{"formula": "CuZnHgBTe4", "sg": "I-4", "xc": "GGA-PBEsol", "formation energy [eV/atom]": -0.02}
{"formula": "PdSiTe", "sg": "Pca21", "xc": "SOGGA", "formation energy [eV/atom]": -0.38}
{"formula": "CsMnC3N3", "sg": "Fm-3m", "xc": "SevenNet-0 (machine-learned potential)", "formation energy [eV/atom]": -0.23}
{"formula": "Na2Zn2AsP", "sg": "P-4m2", "xc": "HSE06 hybrid DFT", "remark": "doubtful: it includes the strain energy of another functional's geometry", "formation energy [eV/atom]": -0.34}
{"formula": "CuAu3Ag2In4Sn2", "sg": "Pmm2", "xc": "vdW-DF-C09", "remark": "doubtful: it includes the strain energy of another functional's geometry", "formation energy [eV/atom]": 0.00}
{"formula": "AlIrNiGa", "sg": "F-43m", "xc": "r2SCAN-L", "formation energy [eV/atom]": -0.56}
{"formula": "InGa5B2As8", "sg": "R3m", "xc": "r2SCAN meta-GGA", "formation energy [eV/atom]": -0.18}
{"formula": "C2H6IBi", "sg": "Pbca", "xc": "r2SCAN+D3(BJ)", "formation energy [eV/atom]": -0.19}
{"formula": "K4CdZnSn2", "sg": "C2/m", "xc": "DFT-LDA", "formation energy [eV/atom]": -0.21}
{"formula": "Zr2Sn", "sg": "I4/mcm", "xc": "OFR2", "formation energy [eV/atom]": -0.49}
{"formula": "ZnB2O4", "sg": "I4/m", "xc": "r2SCAN meta-GGA", "formation energy [eV/atom]": -2.17}
{"formula": "Mg3Y3RhCuZn", "sg": "P-62c", "xc": "MS-B86bl", "remark": "doubtful: it includes the strain energy of another functional's geometry", "formation energy [eV/atom]": -0.38}
{"formula": "Co3Ir2Si5", "sg": "C2/m", "xc": "r2SCAN meta-GGA", "formation energy [eV/atom]": -0.31}
{"formula": "SiS2", "sg": "I4/mcm", "xc": "RPA@r2SCAN", "formation energy [eV/atom]": -0.86, "observed": "SiS2 (Ibam): formation enthalpy = -250 kJ/mol (298 K, thermochemical tables)"}
{"formula": "LaNiGa5", "sg": "P4/mmm", "xc": "SevenNet-0 (machine-learned potential)", "formation energy [eV/atom]": -0.47}
{"formula": "half-Heusler URhSb", "xc": "MACE-MPA-0 (machine-learned potential)", "formation energy [eV/atom]": -0.52}
{"formula": "YSiGe", "sg": "P63/mmc", "xc": "GGA-PBEsol", "formation energy [eV/atom]": -0.57}
{"formula": "Mg4LaIn3", "sg": "P4/mmm", "xc": "MS1", "formation energy [eV/atom]": -0.28}
{"formula": "HfZrN2", "sg": "P-6m2", "case": "started as P-6m2", "xc": "r2SCAN meta-GGA", "formation energy [eV/atom]": -1.96}
{"formula": "In3Al2N2P3", "sg": "R3m", "xc": "r2SCAN meta-GGA", "formation energy [eV/atom]": -0.38}
{"formula": "HfTi2SnS8", "sg": "P3m1", "xc": "r2SCAN+rVV10", "formation energy [eV/atom]": -1.39}
{"formula": "Al4SSe5", "sg": "C2/m", "xc": "r2SCAN meta-GGA", "formation energy [eV/atom]": -0.88}
{"formula": "Y3Sc3AsTe5", "sg": "Cm", "xc": "r2SCAN+rVV10", "formation energy [eV/atom]": -1.52}
{"formula": "IrPtNi3Al5", "sg": "P4mm", "xc": "r2SCAN meta-GGA", "formation energy [eV/atom]": -0.82}